[DFT-PBE] lithium gallium ditelluride (LiGaTe2) (R3m), (11-20) surface, t_film = 15.4 Å: ionization energy = 5.1 eV
[DFT-PBE] In3Ga3Sb2As4 (Cm), (010) surface, 19.2 Å film: ionization energy = 4.5 eV
[HSEsol] Mo1 S1 Te1 (R3m), freestanding sheet, number of layers: 1 (remark: doubtful): ionization energy = 4.9 eV
[LDA+SOC] 3R-gallium monoselenide, freestanding sheet, number of layers: 1: ionization energy = 6.0 eV; vs experiment: GaSe (P-6m2): ionisation energy = 5.4 eV (ultraviolet photoemission in ultrahigh vacuum)
[hybrid DFT (HSE06)] Pt1 S1 Se2 Sn1 Te1, freestanding sheet (remark: doubtful): ionization energy = 5.9 eV
[WC] (10-10) wurtzite boron monophosphide surface, t_film = 11.0 Å: ionization energy = 4.8 eV
[DFT-PBE] Cd2ZnSSe2 (Cm), (010) surface, 8.4 Å film: ionization energy = 5.8 eV
[DFT-PBE] (11-20) Ge1 Si1 surface (P3m1), 5.9-Å-thick slab passivated with hydrogen: ionization energy = 4.5 eV